Al3B2P5 in R3m, #160 / PET-MAD-S 1.6 (machine-learned potential) / wavenumber of the lowest-lying optical phonon at the Brillouin zone centre (negative if imaginary) 82.66 cm-1 / direction-averaged lattice contribution to the thermal conductivity at 300 K 41.72 W/(m·K) / lattice contribution to the thermal conductivity normal to the c axis at 300 K 45.03 W/(m·K) / average κL at 300 K (isotopically pure) 42.05 W/(m·K)
sodium monouranate in I4/mmm, #139 / r2SCAN+D3(BJ) / atomic volume 15 Å3/atom; vs observed: Na2UO4 (Pccn): volume 14.49 Å³/atom (diffraction)
Co3PtNi2 in P3m1 / r²SCAN (remark: without LO-TO splitting) / maximum zone-center phonon frequency (no LO-TO splitting) 290 cm-1
CV2 in P-3m1, #164 / HSE12 / atomic volume 10 Å3/atom; vs observed: CV2 (Pbcn): volume 10.99 Å³/atom (diffraction)
ZrGeO4 in I41/a / rigid-ion Morse (force field) / atomic volume 11 Å3/atom; vs observed: volume 10.41 Å³/atom (diffraction)
RbPdH3 in P63/mmc, #194 / MACE-MPA-0 (machine-learned potential) / wavenumber of the lowest-lying optical phonon at the Brillouin zone centre (negative if imaginary) 41.25 cm-1
zinc sulfide in P3m1, #156, biaxially strained by +0.8% in the (0001) plane / PBEsol / atomic volume 19 Å3/atom; vs observed: unstrained ZnS (16-layer polytype, P63mc): volume 19.78 Å³/atom (diffraction)
In2B3P5 in Imm2, #44 / r²SCAN / atomic volume 16 Å3/atom
cobalt monoboride in Pnma, #62 / PBEsol+DMFT / highest long-lived on-site d-electron moment in the paramagnetic (PM) phase 0.080 μ_B / largest instantaneous d-electron local moment 1.404 μ_B / quasi-particle mass in units of the bare band mass 1.286
AgInTe2 in I-42d, -2.4% biaxial strain in the (100) plane, other dimensions held / r²SCAN (remark: without LO-TO splitting) / maximum zone-center phonon frequency (no LO-TO splitting) 177 cm-1; vs observed: unstrained AgInTe2 (I-42d): highest zone-centre phonon 168 cm⁻¹ (far-infrared reflectivity)
gallium monochloride in C2/m, #12, applied [100]–[010] shear of +1.2% / HSE06+D3 / computed bandgap 1.3 eV
Pt4Pd3Si in I4/mmm, #139, applied [110]–[001] shear of +1.12% / PET-OMat-S (machine-learned potential) / wavenumber of the lowest-lying optical phonon at the Brillouin zone centre (negative if imaginary) 62.37 cm-1
CdMg4SSe4 in Imm2, #44 / PET-OMAD-S (machine-learned potential) / shear modulus (VRH average) 13.54 GPa / E_Hill 37.13 GPa / ν_VRH 0.371 / polycrystalline longitudinal sound velocity 4.289 km/s / shear sound speed (polycrystalline) 1.942 km/s / Debye temperature from elastic wave velocities 220.7 K
NbAuAl2 in P4/mmm, #123, biaxially strained by +2% in the (100) plane / PBEsol+DMFT / computed bandgap 0.0 eV
Zn2PBr in I-42d, #122, uniaxial strain ∥ [001]: -0.5% / r²SCAN / energy relative to the unstrained structure 0.081 meV/atom / uniaxial stress (+ tensile, − compressive) -0.223 GPa
Na3InI3Cl3 in P1, #1 / PET-OMAD-S (machine-learned potential) / enthalpy of formation -1.3 eV per atom
CrTiSi3C5 in P3m1, #156, biaxially strained by +0.5% in the (0001) plane / r2SCANh / atomic volume 11 Å3/atom
Sc2GeO4 in R-3m, #166 / r2SCAN+D3(BJ) / density of electronic states g(E) within roughly 0.2 eV on either side of the Fermi level 0.257 states/eV per atom
Ga2Al2As3Bi in Cmm2, #35 / GFN1-xTB (tight binding) (remark: without LO-TO splitting) / maximum zone-center phonon frequency (no LO-TO splitting) 318 cm-1
LaZnAl2Si in I4mm, #107 / MACE-MPA-0 (machine-learned potential) (remark: without LO-TO splitting) / maximum zone-center phonon frequency (no LO-TO splitting) 302 cm-1
Hg3STe2 in Imm2, #44 / PBEsol+D3(BJ) / enthalpy of formation -0.1 eV per atom
FeNi2Cu in P4/mmm / r²SCAN / wavenumber of the lowest-lying optical phonon at the Brillouin zone centre (negative if imaginary) 145.7 cm-1
ZnBeSi2As4 in I-4, #82 / PBEsol / single-crystal elastic constant C13 54.97 GPa / single-crystal elastic constant C33 127.3 GPa / single-crystal elastic constant C44 64.39 GPa / ν_VRH 0.234 / polycrystalline longitudinal sound velocity 5.723 km/s / shear sound speed (polycrystalline) 3.374 km/s
K3Na6AsP2 in Immm, #71 / r²SCAN / reciprocal of the direction-averaged inverse hole effective mass 0.388 m0 / Γ-point frequency of the computational cell's topmost phonon branch 211.6 cm-1 / mixing enthalpy with respect to Fm-3m KNa2P and Fm-3m KNa2As 1.173 meV/atom